Calculated properties

| Crystal | Space group | System | Method | Remark | Result | experiment |
|---|---|---|---|---|---|---|
| Al8N3As4Sb | No. 156 | - | DFT (PBEsol) | - | formation enthalpy -0.4 eV atom⁻¹ | - |
| NiAs-type MgTe | P63/mmc | +1% uniaxial strain along [1-100], other dimensions held | WC | - | theoretical energy band gap 0.8 eV | unstrained MgTe (phase not stated): band gap = 3.49 eV |
| TlGaF6 | R-3 | +3% biaxial strain in the (0001) plane, other dimensions held | GW (G₀W₀@HSE06) | - | theoretical Eg (direct) 6.734 eV | - |
| Ta4ZrFe5 | No. 123 | at a pressure of 6 GPa | optB88-vdW | - | density of states within about 0.2 eV of the Fermi energy 0.787 states/eV per atom; spin polarisation in the vicinity of the Fermi level 66.58 %; max. atomic spin moment ms 1.043 μB | - |
| Mg2GeO4 | No. 74 | - | rigid-ion Morse (force field) | - | V/N 11 Å³/atom | Mg2GeO4 (Fd-3m): volume = 10.01 Å³/atom (diffraction) |
| TaCuTe5 | Cmcm | - | hybrid DFT (HSE06) | doubtful | density of states within about 0.4 eV of the Fermi energy 0.347 states/eV per atom | - |
| SrScAgTe3 | No. 11 | - | MACE-MPA-0+D3(BJ) (machine-learned potential) | doubtful: it relaxed to a cell whose proportions differ from the given one's by over 8% | V/N 28 Å³/atom | - |
| ScSiO | R-3m | - | hybrid DFT (HSE06) | - | E_onset (α = 10 μm⁻¹) 1.954 eV; power reflection coefficient at 589 nm 39.04 %; n(589 nm) 4.086; extinction coefficient k at 589 nm 0.972; n(193 nm) 1.791; extinction coefficient k at 193 nm 1.834 | - |
| CIF3 | Cmc21 | - | r2SCAN+D3(BJ) | - | formation enthalpy -1.4 eV atom⁻¹ | - |
| Re3Fe7Ni2Pd2 | No. 99 | - | DFT (PBEsol) | - | volumetric mass density 12.44 g/cc; nearest-neighbor distance averaged over all atoms 2.543 Å; unit-cell parameter a 2.608 Å; lattice constant c 25.12 Å; mean Re-site bond distance (CN = 12) 2.597 Å | - |
| Ag4AlGa3S8 | C2 | - | SCAN | doubtful: it includes the strain energy of another functional's geometry | formation enthalpy -0.7 eV atom⁻¹ | - |
| PuRhAl | No. 189 | - | DFT (r2SCAN) | not the ground state | density of states within about 0.2 eV of the Fermi energy 1.190 states/eV per atom; spin polarisation in the vicinity of the Fermi level 36.01 %; max. atomic spin moment ms 5.023 μB | - |
| Cd6Si2NF | Fm-3m | - | DFT (r2SCAN) | - | V/N 19 Å³/atom | - |
| C16H4Cl4N4 | P-1 | +0.5% biaxial strain in the (010) plane | PET-OMAD-S+D3(BJ) (machine-learned potential) | doubtful: it relaxed to a cell whose proportions differ from the given one's by over 8% | V/N 12 Å³/atom | unstrained C16H4Cl4N4 (P-1): volume = 12.89 Å³/atom (296 K, diffraction) |
| UPt2In | No. 225 | - | DFT (r2SCAN) | not the ground state | V/N 20 Å³/atom | - |
| Ba2MnZnO2SeS | No. 156 | alternating spin-up and spin-down (0001) planes | hybrid DFT (HSE06) | - | theoretical Eg (direct) 1.913 eV; max. atomic spin moment ms 4.458 μB | - |